First-principles data

rev-vdW-DF2 predicts that MgCd2Zn3S6 (Pmm2) (remark: doubtful: it includes the strain energy of another functional's geometry) has an energy of formation of -0.93 eV per atom. PET-OMat-S (machine-learned potential) gives Ga2AlPTe3 (Cm) an energy of formation of -0.37 eV per atom. PBEsol predicts that BaPdSbO6 (P312, trigonal) has an energy of formation of -1.41 eV per atom. PET-OMat-S (machine-learned potential) predicts that ZnCdSe2 (Pmc2_1, orthorhombic) has an energy of formation of -0.66 eV per atom. r2SCAN predicts that Mg6CuGa2 (P-62m) has an energy of formation of -0.12 eV per atom. PET-OMAD-S (machine-learned potential) gives HgZn3S3Se (P3m1) an energy of formation of -0.60 eV per atom. optB88-vdW predicts that Ca2Pd2Cu (Immm, orthorhombic) (remark: doubtful: it includes the strain energy of another functional's geometry) has an energy of formation of -0.65 eV per atom. Experiment gives CdF2 (Fm-3m) a formation enthalpy of -700 kJ/mol, or -2.42 eV/atom (298 K, thermochemical tables). r²SCAN+D3(BJ) predicts that fluorite CdF2 (Fm-3m) has an energy of formation of -2.50 eV per atom. When Ga2Te3 (F-43m) is measured, the formation enthalpy is -193 kJ/mol, or -0.40006 eV/atom (298 K, calorimetry). PET-OMat-S (machine-learned potential) predicts that Ga2Te3 (I4_1md, tetragonal) has an energy of formation of -0.32 eV per atom. PET-MAD-S 1.6 (machine-learned potential) gives AuLi4 (I4/mmm, tetragonal) an energy of formation of -0.26 eV per atom. optB86b-vdW predicts that BaNi2Al2 (C2/m, monoclinic) has an energy of formation of -0.32 eV per atom. SCAN+rVV10 predicts that LaZnAl (Imma, orthorhombic) has an energy of formation of -0.47 eV per atom. LDA predicts that Ga2SnTe (I-42d) (remark: doubtful: it includes the strain energy of another functional's geometry) has an energy of formation of -0.10 eV per atom. HSE06 predicts that Ta3Zn (Pm-3n, cubic) has an energy of formation of 0.10 eV per atom. HSE06 gives PdSn (Cmcm) an energy of formation of -0.59 eV per atom. N12 predicts that LuInSe2 (R3m) has an energy of formation of -1.10 eV per atom. MACE-MPA-0 (machine-learned potential) predicts that Y2ScCu3O6 (C2/m, monoclinic) has an energy of formation of -2.49 eV per atom. HSE06 gives RuNi4 (R-3m) (remark: doubtful: the cell isn't fully relaxed) an energy of formation of 0.04 eV per atom. PBEsol predicts that Ag2Cu2TiSe4 (I-42m) has an energy of formation of -0.45 eV per atom. PBEsol gives MgZn3S4 (C2/m, monoclinic) an energy of formation of -0.78 eV per atom. r2SCAN predicts that Fr2AuCl5 (P4/mmm, tetragonal) (remark: doubtful: it relaxed to a cell whose proportions differ from the given one's by over 8%) has an energy of formation of -1.37 eV per atom. LAK predicts that Fe3GaPb2 (P6/mmm) (remark: doubtful: it includes the strain energy of another functional's geometry) has an energy of formation of 0.39 eV per atom. r2SCAN predicts that TaNb3AsBi3 (Pmm2, orthorhombic) has an energy of formation of 0.11 eV per atom. MACE-MPA-0 (machine-learned potential) gives Mg2CdHgSe4 (I-4, tetragonal) an energy of formation of -0.83 eV per atom.